| formula | symmetry | system | method | remark | one-shot GW band gap [eV] | observed |
|---|---|---|---|---|---|---|
| N₁₁Sn₆Y₃ | P4bm | atoms: as cut | G0W0 from r2SCAN | - | 2.07 | - |
| Cd₃Li₂O₄ | R3̄m | against: water | G0W0 from r2SCAN | - | 2.06 | - |
| InSb3O6 | R-3 | - | G0W0 from r2SCAN | - | 3.89 | - |
| BaMg₂P₂ | P3̄m1 | atoms: as cut | G0W0 from r2SCAN | - | 2.15 | - |
| CdCsSmTe₃ | Cmcm | - | G0W0 from r2SCAN | 4f levels left out | 2.85 | - |
| Pb3TiO5 | P21 | - | G0W0 from r2SCAN | - | 3.95 | - |
| N₁₀Si₇Sr | Pc | - | G0W0 from r2SCAN | - | 6.04 | - |
| GeInTe₃ | P3̄1m | - | G0W0 from r2SCAN | - | 1.15 | - |
| Pr3TaO4Br6 | P63/m | - | G0W0 from r2SCAN | 4f levels left out | 5.23 | - |
| N₆ScY₅ | C2/m | atoms: as cut | G0W0 from r2SCAN | - | 1.12 | - |
| alpha-rhombohedral B | - | - | G0W0 from r2SCAN | - | 2.11 | B (phase not stated): band gap 1.55 eV (298 K) |
| cubic BaO₃Zr | Pm3̄m | - | G0W0 from r2SCAN | - | 5.15 | band gap 5.3 eV (cubic perovskite) |
| Y3GaO6 | Cmc21 | - | G0W0 from r2SCAN | - | 6.03 | band gap 5.49 eV (powder, UV-visible absorption) |
| Li₂O₅SiTi | P4/nmm | - | G0W0 from r2SCAN | - | 6.45 | - |
| high-temperature BaO₃Si | - | - | G0W0 from r2SCAN | - | 7.58 | - |
| Ho3GaO6 | Cmc21 | - | G0W0 from r2SCAN | 4f levels left out | 5.97 | - |
| orthorhombic CdP₂ | - | - | G0W0 from r2SCAN | - | 2.15 | CdP2 (phase not stated): band gap 2.02 eV |
| Ag₂CdGeS₂Se₂ | C2 | - | G0W0 from r2SCAN | - | 1.35 | - |
| O₅SnSr₃ | I4/mcm | - | G0W0 from r2SCAN | - | 3.45 | - |
| PbSnTe₂ | R3̄m | - | G0W0 from r2SCAN | - | 0.69 | - |
| Cl₂HRb | I4/mcm | - | G0W0 from r2SCAN | - | 8.69 | - |
| spinel CdEr₂S₄ | - | - | G0W0 from r2SCAN | 4f levels left out | 2.75 | optical gap 1.8 eV (spinel, approximate, optical absorption) |
| BiScTeO6 | P-31c | against: Si | G0W0 from r2SCAN | - | 4.09 | - |
| AgAlTe₄Zn₂ | I4̄ | - | G0W0 from r2SCAN | - | 2.13 | - |
| KSmS2 | R-3m | - | G0W0 from r2SCAN | 4f levels left out | 3.92 | - |
| BBeLiO₃ | P1̄ | - | G0W0 from r2SCAN | - | 9.90 | - |
| Al₂InP₃ | Cc | - | G0W0 from r2SCAN | - | 2.59 | - |
| CdN₂Si | Pna2₁ | - | G0W0 from r2SCAN | - | 3.09 | - |
| Ga₂MoO₆ | P4₂/mnm | - | G0W0 from r2SCAN | - | 2.04 | - |
| F₇Na₃Sn | Imma | - | G0W0 from r2SCAN | - | 10.36 | - |
| perovskite HoO₃Sc | - | - | G0W0 from r2SCAN | 4f levels left out | 7.24 | HoO3Sc (Pnma): band gap 5.95 eV (film, ellipsometry) |
| As₂CaZn₂ | P3̄m1 | - | G0W0 from r2SCAN | - | 1.44 | - |